We ran r²SCAN+rVV10 on Cr$_3$N$_2$ (C2/m) and found that its DOS within ~0.4 eV of E$_F$ is 0.783 states/eV per atom.

We ran r²SCAN+D3(BJ)-ATM on Mg6LaCu2 (P4/mmm) and found that its DOS within ~0.4 eV of E$_F$ is 0.518 states/eV per atom.

We ran TASK on Al4Ga2AsP5 (P1) and found that its onset of the high-absorption region (α ≥ 10/μm) is 3.846 eV, its optical reflectivity at a wavelength of 589 nm is 22.60 %, its n at 589 nm is 2.812, its k (589 nm) is 0.000, its n at 193 nm is 2.380 and its k (193 nm) is 2.964.

We ran GGA-PBEsol on a (110) slab of TaNi$_2$Al (thickness t ≈ 13 Å) and found that its cell length a is 4.186 Å, its unit-cell parameter b is 5.920 Å, its mean nearest-neighbor separation is 2.489 Å and its out-of-plane distance between the outermost atoms is 10.53 Å.

We ran optB88-vdW on a Mn atom occupying a Ta lattice site in D022 tantalum trialuminide (I4/mmm) (1-in-9 replacement) and found that its DOS within ~0.4 eV of E$_F$ is 0.207 states/eV per atom, its spin polarisation in the vicinity of the Fermi level is 6.64 %, its total magnetic moment per cell is 1.886 μB and its maximum site-projected spin moment is 2.038 μB.

When a neutral Al-on-Ta antisite in TaCuAl$_6$ (P4/mmm) (32-atom supercell) is calculated with GGA-PBEsol, the DOS within ~0.4 eV of E$_F$ is 0.449 states/eV per atom.

We ran HSE on a Ga atom occupying a Bi lattice site in bismuth tantalate (BiTaO$_4$) (Pnc2) (1-in-4 replacement) and found that its cell length a is 5.539 Å, its unit-cell parameter b is 5.046 Å, its unit cell dimension c is 5.723 Å, its mean distance between the dopant and its 6 nearest neighbours is 2.179 Å and its per-atom volume change ΔV/V$_0$ is -3.335 %.

When a (10$\bar{1}$0) slab of Rb$_2$AgRhCl$_6$ (roughly 12 angstroms thick, using the ordered phase's crystallographic axes, outermost rubidium atoms replaced by potassium) is calculated with HISS, the calculated band gap is 3.67 eV.

When a Ga atom occupying an Al lattice site (9-fold site) in PdAl$_3$ (Pnma) (1-in-24 replacement) is calculated with PET-MAD-S 1.6 (machine-learned potential), the substitutional energy is 0.18 eV.

We ran HSE12s on ordered W$_{0.5}$Mo$_{0.5}$ (100) (P4/nmm) (6.7 Å thick film) (remark: doubtful: it includes the strain energy of another functional's geometry) and found that its γ$_{surf}$ is 3.69 J/m².

We ran GGA-PBEsol on GdCu$_2$Si$_2$ (100) (I4/mmm) (4.0 Å thick film) and found that its electron work function is 4.05 eV.

When a Sr atom occupying an Ac lattice site in AcScO$_3$ (Imma) (1-in-8 replacement) is calculated with LDA (remark: doubtful: it includes the strain energy of another functional's geometry), the substitutional energy is 3.53 eV.

When a (10$\bar{1}$0) slab of YZn$_2$Ga (roughly 7 angstroms thick, using the ordered phase's crystallographic axes, outermost yttrium atoms replaced by dysprosium) is calculated with r²SCAN, the electron work function is 2.98 eV.

When the (11-20) surface of MgPb2SSe2 (P3m1) (6.1 Å film) is calculated with sX-LDA, the calculated band gap is 1.10 eV.

When ZnIn$_2$SnSb$_4$ (100) (I$\bar{4}$2m) (9.6 Å thick film) is calculated with LDA, the EA is 4.52 eV.

When HfFeB$_4$ (010) (Cmmm) (9.0 Å thick film) is calculated with LDA, the electron work function is 4.92 eV.

When the (311) surface of Li2O (Fm-3m) (18.0 Å film) is calculated with r²SCAN, the ionization potential (IP) is 4.33 eV.

We ran GGA-PBEsol on the (100) surface of PrTeCl (P4/nmm) (6.6 Å film) and found that its electron work function is 4.90 eV.

We ran GGA-PBEsol on a La atom occupying a Sr lattice site (7-fold site) in SrCu (Pnma) (1-in-16 replacement) and found that its DOS within ~0.4 eV of E$_F$ is 0.584 states/eV per atom.

We ran r²SCAN+rVV10 on a Co atom occupying a Bi lattice site (next to 6 Te) in sulphotsumoite (Bi$_3$Te$_2$S) (1-in-18 replacement) and found that its calculated highest occupied to lowest unoccupied eigenvalue gap is 0.000 eV.

We ran HSE12 on a sheet of InSbS (Cm) (1 layer) (remark: doubtful) and found that its ionization potential (IP) is 7.14 eV.

When Y$_5$Ga$_2$Ge$_2$ (Cm) is calculated with MACE-MPA-0 (machine-learned potential), the shear modulus (VRH average) is 43.12 GPa, the polycrystalline Young's modulus (Hill) is 105.6 GPa, the largest normal-mode wavenumber at the simulation cell's Brillouin-zone center is 188.7 cm-1, the excess enthalpy over a mechanical mixture of C2/m Y$_5$Ga$_4$ and C2/m Y$_5$Ge$_4$ is -25.67 meV per atom, the Hill-averaged Poisson ratio is 0.225 and the polycrystalline P-wave velocity is 4.689 km/s.

Measurements on Ag2HgI4 (I-4) find a band gap of 2.45 eV (nanostructure, diffuse reflectance). When a Cd atom occupying a Hg lattice site in silver tetraiodomercurate (Ag$_2$HgI$_4$) (I$\bar{4}$2m) (1-in-8 replacement) is calculated with GFN1-xTB (tight binding), the calculated largest spacing between adjacent energy levels near the Fermi level is 3.233 eV and the calculated highest occupied to lowest unoccupied eigenvalue gap is 3.233 eV.

When a Pb atom occupying a Si lattice site in RbAu$_3$Si (R3) (1-in-7 replacement) is calculated with HSE, the calculated largest spacing between adjacent energy levels near the Fermi level is 0.265 eV and the calculated highest occupied to lowest unoccupied eigenvalue gap is 0.265 eV.